| compound | symmetry | system | functional | remark | result | expt. |
|---|---|---|---|---|---|---|
| (001) Ti$_2$NiO$_5$ surface | #63 | 14.8 Å thick film | GGA-PBEsol | - | electron affinity 4.02 eV | - |
| (110) ZnRu$_2$Y$_3$ surface | #123 | 4.8 Å thick film | HSE06 hybrid DFT | - | workfunction 3.13 eV | - |
| FeZr$_5$Sb$_3$ | #193 | nickel incorporated on the iron sublattice, site fraction 1/4 | PBEsol+DMFT | - | max. long-lived d moment (PM state) 0.764 μ_B; largest instantaneous d-shell magnetic moment 1.900 μ_B | - |
| SnBe$_2$SiSb$_3$As | #1 | - | r2SCAN meta-GGA | - | volume per atom 24.9 Å³/atom | - |
| GaCuMg$_6$O$_8$ | #123 | neutral copper-on-magnesium antisite (site 1 of 3), 32 atoms per supercell, pure elements as reference | r²SCAN+D4 | doubtful: it includes the strain energy of another functional's geometry | formation enthalpy 4.23 eV | - |
| NbZr$_3$HfN$_5$ | #160 | neutral zirconium vacancy defect (site 1 of 3), simulation box of 30 atoms | BEEF-vdW | - | electronic density of states near the Fermi level (within about 0.4 eV) 0.334 states/eV per atom | - |
| RhPd4 | R-3m | neutral N interstitial, 35-atom cell | BEEF-vdW | - | electronic density of states near the Fermi level (within about 0.4 eV) 1.639 states/eV per atom | - |
| SrTeO$_4$ | #15 | neutral strontium-on-tellurium antisite, simulation box of 24 atoms | AM05 | - | net spin magnetic moment per cell 4 μ_B; largest local spin magnetic moment μ$_{spin}$ 0.905 μ_B | - |
| (11-20) CuCaSb surface | #194 | 8.8 Å thick film | HSE06 hybrid DFT | - | theoretical direct gap E$_g$,dir 1.490 eV | - |
| Zn$_8$MoTa$_3$ | #156 | gallium incorporated on the zinc sublattice (site 1 of 4), site fraction 1/24 | GGA-PBEsol | - | electronic density of states near the Fermi level (within about 0.4 eV) 0.372 states/eV per atom | - |
| Sn$_2$Fe | #140 | - | GGA-PBEsol | not the ground state | electronic density of states near the Fermi level (within about 0.4 eV) 0.629 states/eV per atom; degree of spin polarisation around E$_F$ -31.11 %; largest local spin magnetic moment μ$_{spin}$ 1.587 μ_B | ordered moment = 1.7 μB (for Fe, 5 K, magnetic structure in MAGNDATA) |
| Zn2STe | Cm | - | HSE06 hybrid DFT | - | lattice constant a 7.090 Å; cell parameter along the b axis 4.093 Å; lattice constant c 20.27 Å | - |
| Mo$_2$CSi | #187 | - | DFT-LDA | - | electronic density of states near the Fermi level (within about 0.4 eV) 0.489 states/eV per atom | - |
| ordered FeSi$_{1.75}$Ge$_{0.25}$ | #44 | - | optPBE-vdW | - | volume per atom 15.3 Å³/atom | - |
| Ca3SiO | Imma | - | MS1 | - | formation enthalpy -1.49 eV per atom | - |
| ordered Sn$_{0.4}$Ge$_{0.2}$Si$_{0.4}$ | #1 | - | r2SCAN meta-GGA | - | theoretical max. energy gap near E$_F$ 0.485 eV; theoretical energy gap between occupied and unoccupied states 0.485 eV | - |